YCuAlP in #160 was studied in r²SCAN+rVV10, where its cell volume per atom equals 18.6 Å^3/atom.
Li2Ru2Si2B in #139 was studied in r2SCAN, where its cell volume per atom equals 15.2 Å^3/atom.
Within r²SCAN+rVV10, Bi2FeTe5 in #14 is found to have a cell volume per atom of 32.6 Å^3/atom.
FeCo2Al8 in #71 was studied in r2SCAN, where its cell volume per atom equals 13.6 Å^3/atom.
GeSe3 in Cc was studied in r²SCAN+rVV10, where its cell volume per atom equals 30.6 Å^3/atom.
Measurements on LiV2O4 (Fd-3m) find a volume of 10.00 Å³/atom (295 K, diffraction). LiV2O4 in #74 was studied in r²SCAN+U, where its cell volume per atom equals 10.1 Å^3/atom.
CsNi3Ag5 in P4/nmm was studied in r2SCAN, where its cell volume per atom equals 19.2 Å^3/atom.
As measured, GaNb4S8 (F-43m) has a volume of 19.14 Å³/atom (293 K, diffraction). lacunar spinel GaNb4S8 was studied in r2SCAN, where its cell volume per atom equals 19.4 Å^3/atom.
Within r2SCAN, AuSn5Ge in #6 is found to have a cell volume per atom of 29.9 Å^3/atom.
BaCr2RuO6 in #40 was studied in r²SCAN+U, where its cell volume per atom equals 14.2 Å^3/atom.
Au4MoO4 in I4/mmm was studied in r2SCAN, where its cell volume per atom equals 17.6 Å^3/atom.
W3Ru3Cd in #8 was studied in r2SCAN, where its cell volume per atom equals 15.5 Å^3/atom.